DFT results

We ran vdW-DF2 on rhombohedral LiNCO (R3m) and found that its cell volume per atom is 11.2 Å^3/atom.

When cubic intermetallic TiIrCu₄ (F4̄3m) (-1.2% equibiaxial strain in (001)) is calculated with LDA, the cell volume per atom is 11.8 Å^3/atom.

We ran r2SCAN on triclinic ZnIn₃AsSe₄ (P1) and found that its cell volume per atom is 28.0 Å^3/atom.

We ran MACE-MPA-0 (machine-learned potential) on tetragonal yttrium oxide (YO₂) (I4₁/amd) and found that its cell volume per atom is 18.6 Å^3/atom. As measured, YO2 (P21/c) has a volume of 17.16 Å³/atom (diffraction).

We ran LDA on trigonal TaPt₂SSe₅ (P3m1) and found that its cell volume per atom is 19.8 Å^3/atom.

We ran LDA on rhombohedral lead magnesium tin sulfide (Pb₂MgSn₂S₅) (R3̄m) and found that its cell volume per atom is 23.1 Å^3/atom.

We ran rev-vdW-DF2 on monoclinic arsenic monosulfide (C2/c) and found that its cell volume per atom is 24.8 Å^3/atom. When it is measured, the volume is 25.38 Å³/atom (diffraction).

We ran rVV10 on monoclinic Zr₃S₄Te₂ (C2/m) and found that its cell volume per atom is 27.0 Å^3/atom.

We ran PBEsol on trigonal Ga₂Al₂NSb₃ (P3m1) and found that its cell volume per atom is 23.9 Å^3/atom.

We ran r2SCAN on L21 UNi₂In (+3.6% equibiaxial strain in (001)) and found that its cell volume per atom is 17.3 Å^3/atom.

When TiCo2IrSi5 (P3m1) is calculated with PBEsol, the cell volume per atom is 13.9 Å^3/atom.

When tetragonal cadmium lead selenide (CdPb₄Se₅) (I4/mmm) is calculated with rSCAN, the cell volume per atom is 28.2 Å^3/atom.

When tetragonal intermetallic Co₂Pt₃Ni₂ (I4mm) (uniaxial [110] strain of +1.2%) is calculated with HSE06, the cell volume per atom is 13.5 Å^3/atom.

We ran PET-OMat-S (machine-learned potential) on In2AlSe4 (I-4) (+0.75% biaxial strain in the (001) plane) and found that its cell volume per atom is 30.6 Å^3/atom.

When Mg2Sc6O (Fm-3m) (-1.5% biaxial strain in the (110) plane) is calculated with HSE06, the cell volume per atom is 20.5 Å^3/atom.

When orthorhombic intermetallic CaLaIrPt (Amm2) is calculated with r2SCAN, the cell volume per atom is 23.5 Å^3/atom.

When trigonal Pb₇SiC₄ (P3m1) is calculated with PET-MAD-S 1.6 (machine-learned potential), the cell volume per atom is 24.4 Å^3/atom.

We ran PET-OMAD-S (machine-learned potential) on trigonal TiNb₃CN₃ (P3m1) (+1.6% equibiaxial strain in (0001)) and found that its cell volume per atom is 10.7 Å^3/atom.

When tetragonal calcium nickel oxide (CaNiO₂) (P4/mmm) is calculated with r2SCAN-L, the cell volume per atom is 11.4 Å^3/atom.

We ran PBEsol on Fe3Co4Si (P4/mmm) and found that its cell volume per atom is 10.8 Å^3/atom.

When monoclinic hafnium lead selenide (Hf₅PbSe₈) (C2/m) is calculated with rVV10, the cell volume per atom is 24.1 Å^3/atom.

We ran PET-MAD-S 1.6 (machine-learned potential) on monoclinic Sr₂YBiO₂Te₃ (Cm) (-1.2% equibiaxial strain in (001)) and found that its cell volume per atom is 27.5 Å^3/atom.

When NaLaNiCuAs2 (P-6m2) (+0.8% biaxial strain in the (0001) plane) is calculated with HSE06, the cell volume per atom is 20.6 Å^3/atom.

We ran rVV10 on C2H7N3O2 (P-1) (-2.4% biaxial strain in the (010) plane) and found that its cell volume per atom is 7.6 Å^3/atom. In the lab, unstrained C2H7N3O2 (P-1) shows a volume of 7.98 Å³/atom (293 K, diffraction).

We ran PBEsol on tetragonal aluminum telluride (I4₁md) and found that its cell volume per atom is 34.6 Å^3/atom.

When CaMgPH (R-3m) is calculated with r2SCAN, the cell volume per atom is 18.5 Å^3/atom.

When Y3ScBi4O12 (Pm) is calculated with r2SCAN+D3(BJ), the cell volume per atom is 14.9 Å^3/atom.

When trigonal hafnium platinum vanadium sulfide (HfPtVS₆) (P3̄1m) is calculated with r2SCAN+D3(BJ), the cell volume per atom is 19.8 Å^3/atom.

When rhombohedral LiBrF₆ (R3̄m) is calculated with r2SCAN, the cell volume per atom is 14.9 Å^3/atom.

We ran rev-vdW-DF2 on monoclinic Sn₃PtS₂Se₆ (P2/m) and found that its cell volume per atom is 24.3 Å^3/atom.

We ran PBEsol on tetragonal intermetallic Zr₈Rh₂FeNi (P42₁2) (-1.5% equibiaxial strain in (001)) and found that its cell volume per atom is 18.3 Å^3/atom.

We ran r2SCAN+D3(BJ) on monoclinic TiMo₃Se₅Te₃ (Cm) and found that its cell volume per atom is 22.7 Å^3/atom.